When KLi2BN2 in I4/mmm ((110) in-plane biaxial strain of +0.5%) is calculated with DFT-LDA, the strain energy is 0.189 meV atom⁻¹ and the mean in-plane stress (negative in compression) is 0.807 GPa. We ran r²SCAN on CoAgAl2 in P4/mmm (under uniaxial strain of -1% in the [001] direction) and found that its cell volume per atom is 13.8 A^3/atom. We ran DFT-LDA on macedonite (PbTiO3) ((001) in-plane biaxial strain of +1.5%) and found that its cell volume per atom is 12.2 A^3/atom. Measurements on unstrained PbTiO3 (P4mm) find a volume of 12.63 Å³/atom (diffraction). When HfTi2TaO8 in Imm2 is calculated with r2SCAN+rVV10 (remark: doubtful: it includes the strain energy of another functional's geometry), the formation energy from the elements is -3.45 eV per atom. We ran r²SCAN on L10 NiCu (remark: without LO-TO splitting) and found that its top zone-centre optical mode is 288 1/cm. We ran DFT-LDA on a 2D sheet of AlCl3 (under an in-plane biaxial strain of +2%) (remark: without LO-TO splitting) and found that its top zone-centre optical mode is 489 1/cm. We ran WC on KNaGa2Te4 in I422 (+2% strain along [110], no Poisson relaxation) and found that its theoretical VBM–CBM gap is 0.36 eV. We ran GGA-PBE on elpasolite-type Cs2AgInF6 (+3% strain along [001], no Poisson relaxation) and found that its electron effective mass m* is 0.44 m₀. We ran r²SCAN on a 2D sheet of PtTe2 (uniaxial strain of +0.75% parallel to the shortest primitive vector) (remark: doubtful) and found that its electron effective mass m* is 0.38 m₀. We ran PET-OMat-S+D3(BJ) (machine-learned potential) on La2LuAl3O9 in Cmmm (at 1.5 GPa) and found that its cell volume per atom is 10.4 A^3/atom. We ran GGA-PBE on La3Fe7Si2 in P63/mmc and found that its a-axis lattice constant is 5.301 Å and its c lattice constant is 16.07 Å. We ran GGA-PBEsol on MnGa2O4 in Fd-3m (remark: not the ground state) and found that its highest spin magnetic moment among all atomic sites is 4.371 μB. Measurements on it find an ordered moment of 3.6 μB (cubic, for Mn, 4.2 K). We ran SevenNet-l3i5 (machine-learned potential) on ZrSiC2 in R3m (remark: doubtful: the cell is unstable against strain in DFT) and found that its modulus of rigidity (Hill average) is 50.89 GPa, its E_VRH is 137.2 GPa, its C11 is 259.9 GPa, its C12 is 109.2 GPa, its C13 is 87.54 GPa and its C33 is 269.0 GPa. We ran Stillinger-Weber (force field) on a sheet of MoSeTe (+2.4% biaxial strain in its plane) and found that its strain energy is 13.82 meV atom⁻¹ and its average in-plane stress (tensile positive) is 2.562 N/m. When CdZn2SSe2 in Cm (under uniaxial strain of +1% in the [100] direction) is calculated with GGA-PBE, the cell volume per atom is 24.3 A^3/atom. When TiPb2C3 in P3m1 is calculated with MACE-MPA-0 (machine-learned potential) (remark: without LO-TO splitting), the top zone-centre optical mode is 1067 1/cm.